First-principles data

In experiments on GdBO3 (C2/c), the volume is 11.34 Å³/atom (293 K, diffraction). r2SCAN predicts that gadolinium borate (GdBO3) in C2/c has a mean atomic volume of 11 A^3/atom.
r2SCAN predicts that TiPd6Cu in P4/mmm has a mean atomic volume of 14 A^3/atom.
r2SCAN+rVV10 gives BiPaS4 in P2/m a mean atomic volume of 27 A^3/atom.
r2SCAN gives Mg3HfTi2N6 in C2/m a mean atomic volume of 10 A^3/atom.
r2SCAN gives LiAgTcCl6 in P-31c a mean atomic volume of 22 A^3/atom.
r2SCAN+U predicts that CaCo3(CO3)4 in P1 has a mean atomic volume of 10 A^3/atom.
r2SCAN+rVV10 predicts that C14H26N2O10 in P1 has a mean atomic volume of 8 A^3/atom.
r2SCAN+rVV10 predicts that C18H18BNO in P-1 has a mean atomic volume of 9 A^3/atom.
r2SCAN gives Ti3TaRu4 in Pmmm a mean atomic volume of 15 A^3/atom.
r2SCAN predicts that Na3CeSb2S6 in C2/m has a mean atomic volume of 24 A^3/atom.
r2SCAN predicts that Fe2Sb3 in R-3c has a mean atomic volume of 21 A^3/atom.
r2SCAN predicts that Sr2MgPt4Al3 in P-4m2 has a mean atomic volume of 20 A^3/atom.
When Na3AuIn2 (Fd-3m) is measured, the volume is 25.82 Å³/atom (293 K, diffraction). r2SCAN predicts that Na3AuIn2 in Fd-3m has a mean atomic volume of 26 A^3/atom.
r2SCAN predicts that Fr2NaGaF6 in R-3m has a mean atomic volume of 18 A^3/atom.
r2SCAN gives PdPt15Cu4 in P4/mmm a mean atomic volume of 15 A^3/atom.
r2SCAN predicts that Sr2Ag3GaAl4 in P-4m2 has a mean atomic volume of 22 A^3/atom.